{"formula": "orthorhombic BaCu2TiS4", "sg": "#23", "case": "at 3 GPa", "xc": "sX-LDA", "computed smallest direct gap [eV]": 1.609}
{"formula": "PbC2O4", "sg": "C2/c", "xc": "HSE06", "computed smallest direct gap [eV]": 4.263}
{"formula": "Na3SbO4", "sg": "P-43n", "xc": "r2SCAN+rVV10", "computed smallest direct gap [eV]": 2.931}
{"formula": "tetragonal YScAl2N4", "sg": "#119", "xc": "HSE06", "computed smallest direct gap [eV]": 2.118, "median energy of the optical transitions [eV]": 8.105}
{"formula": "triclinic C54H58Si2", "sg": "#2", "xc": "HSE06+D3(BJ)", "computed smallest direct gap [eV]": 1.135}
{"formula": "orthorhombic Sr3NbN3", "sg": "#63", "xc": "DD-PBE0", "computed smallest direct gap [eV]": 1.789}
{"formula": "monoclinic InAl5P2As4", "sg": "#8", "case": "on the lattice of InAl5P2Sb4", "xc": "GW (G0W0 from PBEsol)", "computed smallest direct gap [eV]": 1.192}
{"formula": "orthorhombic CuAgSb2O4", "sg": "#31", "xc": "PBEsol+U", "computed smallest direct gap [eV]": 0.491}
{"formula": "hexagonal La2S2HF", "sg": "#187", "case": "on the lattice of La2Se2HF", "xc": "DD-r2SCANH", "computed smallest direct gap [eV]": 3.911}
{"formula": "trigonal PbCd5S4Se2", "sg": "#156", "xc": "PBE0", "computed smallest direct gap [eV]": 2.278}
{"formula": "Cu2SiSe3", "sg": "P21/c", "case": "+0.75% biaxial strain in the (001) plane", "xc": "M11", "computed smallest direct gap [eV]": 6.652}
{"formula": "monoclinic ScPb2TaO6", "sg": "#14", "xc": "B1WC", "computed smallest direct gap [eV]": 3.596}
{"formula": "rhombohedral Sc6WO12", "sg": "#148", "case": "-2.4% biaxial strain in the (0001) plane", "xc": "HSE06", "computed smallest direct gap [eV]": 4.914, "mean in-plane stress, positive in tension [GPa]": -8.731}
{"formula": "tetragonal HfTiO4", "sg": "#113", "case": "-0.5% biaxial strain in the (001) plane", "xc": "HSE06", "computed smallest direct gap [eV]": 4.037}
{"formula": "K3AsP2", "sg": "C2/c", "case": "+0.8% uniaxial strain along [100]", "xc": "HSE06", "computed smallest direct gap [eV]": 1.273}
{"formula": "tetragonal Ba2Mg3Sb2O2", "sg": "#139", "xc": "evGW@r2SCAN", "computed smallest direct gap [eV]": 2.073}
{"formula": "triclinic HgGaCl4", "sg": "#2", "case": "+2.4% uniaxial strain along [100], other dimensions held", "xc": "HSE06+D3", "computed smallest direct gap [eV]": 4.118, "energy relative to the unstrained cell [meV/atom]": 0.899, "uniaxial stress, positive in tension [GPa]": 0.332}
{"formula": "rock-salt RbF", "sg": "Fm-3m", "case": "+2% uniaxial strain along [001]", "observed": "unstrained RbF (rocksalt, Fm-3m): band gap 10.5 eV (80 K, direct, Γ15(3/2)-Γ1 interband threshold, optical absorption)", "xc": "WC", "computed smallest direct gap [eV]": 5.777}
{"formula": "monoclinic K3NaAu2As2", "sg": "#6", "xc": "HSE06", "computed smallest direct gap [eV]": 1.483}
{"formula": "orthorhombic BaSnS3", "sg": "#63", "xc": "HSE06", "computed smallest direct gap [eV]": 0.920, "hole mass (harmonic mean over directions) [m_e]": 0.643}
{"formula": "Cs5AuO2Te", "sg": "P4/mmm", "xc": "B1WC", "computed smallest direct gap [eV]": 2.386, "median energy of the optical transitions [eV]": 7.292}
{"formula": "trigonal TePCl", "sg": "#156", "case": "on the lattice of TeAsCl", "xc": "HSE06+D3", "computed smallest direct gap [eV]": 1.578, "shear modulus (Hill average) [GPa]": 14.42, "Young's modulus (Hill average) [GPa]": 33.16, "elastic constant C11 [GPa]": 74.63, "elastic constant C12 [GPa]": 9.83, "elastic constant C13 [GPa]": 3.18}
{"formula": "trigonal RaMgAsH", "sg": "#156", "xc": "SCAN+rVV10", "computed smallest direct gap [eV]": 2.599}
{"formula": "rhombohedral AgGaSTe", "sg": "#160", "xc": "HSE12", "computed smallest direct gap [eV]": 1.244}
{"formula": "trigonal TlMgSbBr6", "sg": "#149", "case": "at 2 GPa", "xc": "PBEsol+D3", "computed smallest direct gap [eV]": 2.625}
{"formula": "Li2SnF6", "sg": "P321", "case": "-1% biaxial strain in the (10-10) plane", "xc": "HSE06", "remark": "doubtful: the cell isn't fully relaxed", "computed smallest direct gap [eV]": 8.036, "hole mass (harmonic mean over directions) [m_e]": 9.227, "energy relative to the unstrained cell [meV/atom]": 0.489, "mean in-plane stress, positive in tension [GPa]": -0.668}
{"formula": "monoclinic CaZrP2O8", "sg": "#12", "xc": "LDA", "computed smallest direct gap [eV]": 3.666}
{"formula": "tetragonal KAlSe2", "sg": "#140", "xc": "DD-r2SCANH", "computed smallest direct gap [eV]": 4.797}
{"formula": "Li3AsO4", "sg": "P-43n", "case": "+3% biaxial strain in the (001) plane", "xc": "LAK", "computed smallest direct gap [eV]": 4.911}
{"formula": "beta-cristobalite-type GeO2", "sg": "#122", "observed": "GeO2 (rutile, P42/mnm): band gap 4.6 eV (single crystal, spectroscopic ellipsometry)", "xc": "HSE06", "computed smallest direct gap [eV]": 6.031}
{"formula": "monoclinic C6H3Cl3", "sg": "#15", "case": "at 2 GPa", "xc": "HSE06+D3", "computed smallest direct gap [eV]": 4.462, "hole mass (harmonic mean over directions) [m_e]": 1.584}
{"formula": "orthorhombic YLuO3", "sg": "#62", "case": "+3% biaxial strain in the (100) plane", "xc": "HSE06", "computed smallest direct gap [eV]": 5.660}